With PBE, we obtain for rhombohedral Al₇As₆Sb (No. 160) (remark: doubtful: it includes the strain energy of another functional's geometry) a formation enthalpy of -0.43 eV per atom.
With PBEsol, we obtain for monoclinic GaAl₃As₄ (No. 9) an atomic volume of 22.9 Å3/atom.
In experiments on GaAlO3 (alloy, R-3c), the band gap is 6.45 eV (film, XPS energy-loss onset). With revPBE, we obtain for rhombohedral GaAlO₃ (No. 161) a theoretical E_gap of 4.03 eV.
With PET-MAD-S 1.6 (machine-learned potential), we obtain for orthorhombic ScInN₂ (No. 47) a bulk modulus K of 199 GPa.
Experimentally, InP (F-43m) has a formation enthalpy of -22 kcal/mol. With PBEsol, we obtain for wurtzite InP (P63mc) a formation enthalpy of -0.20 eV per atom.
With PBEsol, we obtain for orthorhombic Ga₂SbAs (No. 31) an atomic volume of 25.6 Å3/atom.
In experiments on ZrCl4 (P2/c), the density is 2.803 g/cm³ (monoclinic, 288 K) and a = 6.361, b = 7.407, c = 6.256 Å (X-ray diffraction, on the paper's own axes). Calculations on monoclinic ZrCl₄ (zirconium chloride) (No. 13) with PBE+D3(BJ) yield a volumetric mass density of 2.809 g/cc, a nearest-neighbor distance averaged over all atoms of 2.395 Å, a unit-cell parameter a of 6.322 Å, a unit-cell parameter b of 7.408 Å, a unit-cell parameter c of 6.208 Å and a lattice parameter β (conventional cell) of 108.6 °.
With r2SCAN, we obtain for rhombohedral InAl₄Sb₅ (No. 160) (at 2 GPa) a hole conductivity effective mass (directional harmonic mean) of 0.215 m_0.
Calculations on rhombohedral B₆Sb (No. 166) with RPBE+D3 yield a hole conductivity effective mass (directional harmonic mean) of 0.522 m_0.
With PBE+D3(BJ), we obtain for hexagonal CdS (cadmium monosulfide) (No. 187) a relative energy vs. the wurtzite polymorph of 261.1 meV per atom.
With r2SCAN, we obtain for trigonal ZnCd₅Te₆ (No. 157) (-2% biaxial strain parallel to (0001)) an out-of-plane strain ε⊥ for the (0001) orientation of 1.522 %.
With SevenNet-l3i5 (machine-learned potential), we obtain for tetragonal MnAlSn (No. 129) a bulk modulus K of 65 GPa.
Calculations on monoclinic Ge₂N₂O (No. 12) with MACE-MPA-0 (machine-learned potential) yield a formation enthalpy of -0.51 eV per atom.
Calculations on hexagonal WMoS₄ (No. 187) with GFN1-xTB (tight binding) (remark: doubtful: it relaxed to a cell whose proportions differ from the given one's by over 8%) yield an effective mass of electrons of 0.85 m_0.
With revPBE, we obtain for monoclinic SnIn (No. 12) (lattice fixed to that of AgIn) a lowest q = 0 optical phonon frequency ν_opt (minus sign if imaginary) of 70.59 1/cm.
Experimentally, LiCl (rock salt, Fm-3m) has a band gap of 9.4 eV (mostly low-temperature values). Calculations on zinc-blende lithium chloride with PBE0 yield a theoretical E_gap of 8.20 eV.
In the lab, InPS4 (I-4) shows a band gap of 3.44 eV. With r2SCAN, we obtain for tetragonal InPS₄ (No. 82) a theoretical E_gap of 2.89 eV.
With SCAN, we obtain for orthorhombic Ge₂GaSb₃Se₈ (No. 21) a density of states within about 0.4 eV of the Fermi energy of 0.306 states/eV per atom.
Calculations on trigonal InGaN₂ (No. 156) (uniaxially strained by -1% along [0001]) with GFN1-xTB (tight binding) yield an atomic volume of 14.9 Å3/atom.
Calculations on CuIn2AsS2 (I-4m2) with PBE+D3(BJ) yield an atomic volume of 23.6 Å3/atom.
Calculations on orthorhombic TaHf₂C₃ (No. 71) with PBEsol yield a density of states within about 0.2 eV of the Fermi energy of 0.222 states/eV per atom.
Calculations on Ba2YVO6 (Fm-3m) with PBE+U yield an atomic volume of 14.4 Å3/atom.
Calculations on tetragonal Fe₂PtPd (No. 123) (spin-restricted) with PBE yield a density of states within about 0.4 eV of the Fermi energy of 2.178 states/eV per atom and an energy relative to the ferromagnetically initialized state of 774.7 meV per Fe atom.
Calculations on orthorhombic MgZnTe₂ (No. 31) with PBEsol yield a volumetric mass density of 4.678 g/cc, a nearest-neighbor distance averaged over all atoms of 2.670 Å, a unit-cell parameter a of 4.393 Å, a unit-cell parameter b of 7.736 Å, a unit-cell parameter c of 7.204 Å and a mean distance d_avg of the 4 nearest atoms from the Te site of 2.711 Å.